First-principles data

Within r2SCAN+U, KCo(HCO2)3 (C2/c) is found to have an enthalpy of formation of -1.22 eV per atom.
Within DFT-r2SCAN, Ag3BiFe4O12 (111) (Im-3, cubic) (remark: may be polar) is found to have a surface energy σ of 1.06 J/m2.
Fe2VO5 (C2/c, monoclinic) was studied in DFT-HSE06, where its enthalpy of formation equals -2.02 eV per atom.
Within r2SCAN+rVV10, CsInO2 (100) (I-42d, tetragonal) is found to have a surface energy σ of 0.97 J/m2.
Pb2TiO5 (Aea2, orthorhombic) was studied in r2SCAN+rVV10, where its magnetic moment equals 0.00 Bohr magnetons per atom.
Within DFT-r2SCAN, W4Tc (12-35) (R-3m, rhombohedral) is found to have an E_vac − EF of 4.35 eV.
Within DFT-r2SCAN, CuAuGe (Pmm2, orthorhombic) is found to have an enthalpy of formation of 0.05 eV per atom.
MnSe (P4/nmm) was studied in DFT-r2SCAN, where its cell volume per atom equals 24.8 Å^3/atom. Experiment gives MnSe (P63mc) a volume of 24.70 Å³/atom (diffraction).